Computed values

trigonal Ta2Si3C5 (P3m1), +1.5% uniaxial strain along [0001] | PBE | cell parameter a 3.187 Å | lattice parameter c 13.77 Å | ρ 6.942 g cm⁻³ | mean NN distance 1.968 Å | shortest Ta nearest-neighbour distance 2.044 Å | largest Ta–ligand distance in the first coordination shell 2.191 Å
ZrW2TiSi4 (Pm) | PBEsol | heat of formation -0.4 eV atom⁻¹
tetragonal CuNaO (I4/mmm), +2% biaxial strain in the (001) plane | LDA | average volume per atom 15 Å³ per atom; vs measured: unstrained CuNaO (I4/mmm): volume = 15.27 Å³/atom (diffraction)
InAl6PAs6 (Imm2) | PET-MAD-S 1.6 (machine-learned potential) | θD from the mean sound velocity 366.5 K
trigonal LuYO3 (P3m1) | PBE | reciprocal of the direction-averaged inverse hole effective mass 0.838 m_e | Voigt–Reuss–Hill shear modulus 40.39 GPa | VRH Young's modulus 111.0 GPa | elastic stiffness coefficient c11 251.2 GPa | elastic stiffness coefficient c12 144.5 GPa
Ga2AlInAsSb3 (Cm) | PBEsol | average volume per atom 29 Å³ per atom
tetragonal MoGeSi (I4mm), +2.4% biaxial strain in the (001) plane | PET-OMat-S (machine-learned potential) | average volume per atom 15 Å³ per atom
rhombohedral CdCl2 (R-3m) | HSE03 | calculated lowest direct bandgap 4.800 eV; vs measured: band gap = 6.4 eV (single crystal, near-normal-incidence reflectance)
monoclinic PtCoSi2 (P21) | r2SCAN (remark: doubtful: it includes the strain energy of another functional's geometry) | heat of formation -0.3 eV atom⁻¹
rhombohedral ordered AlAs0.5Sb0.5 (R3m) | MACE-MPA-0+D3(BJ) (machine-learned potential) | elastic stiffness coefficient c44 25.16 GPa
rhombohedral BiNaTe2 (R-3m) | PBEsol | calculated lowest direct bandgap 1.298 eV
PbSiC2 (R3m) | GW (G0W0 from PBE) | calculated lowest direct bandgap 1.467 eV
AlTaO4 (Pbcn) | LDA (remark: doubtful: it includes the strain energy of another functional's geometry) | heat of formation -3.4 eV atom⁻¹
monoclinic InCu2ScO4 (C2/m), +3% uniaxial strain along [001], other dimensions held | SevenNet-l3i5 (machine-learned potential) | elastic strain energy 5.665 meV per atom | uniaxial stress (tension positive) 4.340 GPa
ZrCu (Pm-3m), +1.5% biaxial strain in the (001) plane | PBE (remark: doubtful) | half-trace of the in-plane stress tensor (compression negative) 0.795 GPa
SnGeSSe (Pm), +1% biaxial strain in the (001) plane | PBEsol | electron effective mass 0.35 m_e
Cu3Al (Pmmn), -3% biaxial strain in the (001) plane | PBEsol | DOS within ~0.2 eV of EF 0.282 states/eV per atom | elastic strain energy 18.44 meV per atom | half-trace of the in-plane stress tensor (compression negative) -8.489 GPa
monoclinic Al6AsSb5 (Cm) | PBEsol | electron effective mass 0.12 m_e
rhombohedral Cu3ScSe3 (R-3), at 10 GPa | HSEsol | calculated lowest direct bandgap 1.780 eV
monoclinic ordered Al0.25In0.75P0.25As0.75 (Pm) | LAK (remark: doubtful) | reciprocal of the direction-averaged inverse hole effective mass 0.179 m_e
M'-type TaDyO4 | HSE06 (remark: not the ground state) | magnetic moment per atom 0.8 Bohr magnetons per atom
β-Si3N4 (P63/m), +0.75% shear strain between [11-20] and [1-100] | PBE | electron effective mass 0.50 m_e; vs measured: Si3N4 (amorphous): electron mass = 0.5 m_e (film, approximate value)
tetragonal Al5P4Bi (I-4) | GFN1-xTB (tight binding) | average volume per atom 24 Å³ per atom
tetragonal CuCaSe2 (P4/mmm) | WC | heat of formation -0.9 eV atom⁻¹
tetragonal CdLiH2 (P4/mmm) | PBEsol | heat of formation 0.0 eV atom⁻¹
Si5C4Ge (Cm) | PET-OMAD-S (machine-learned potential) | compression modulus 173 GPa
cubic GdN (Fm-3m), -0.5% biaxial strain in the (110) plane | PBE (remark: without LO-TO splitting) | top zone-centre optical mode 148 cm⁻¹
RuCoAl2 (Fm-3m) | MACE-MPA-0 (machine-learned potential) | compression modulus 203 GPa
monoclinic CrKAs2O7 (C2) | r2SCAN (remark: doubtful: it includes the strain energy of another functional's geometry) | heat of formation -1.7 eV atom⁻¹
BaSrZrRuO6 (Pmmm) | r2SCAN (remark: doubtful: it includes the strain energy of another functional's geometry) | heat of formation -2.8 eV atom⁻¹
hexagonal ScInAsI (P-6m2) | rev-vdW-DF2 | average volume per atom 32 Å³ per atom
trigonal ordered ZnS0.5Se0.5 (P3m1) | PBEsol | calculated bandgap 1.5 eV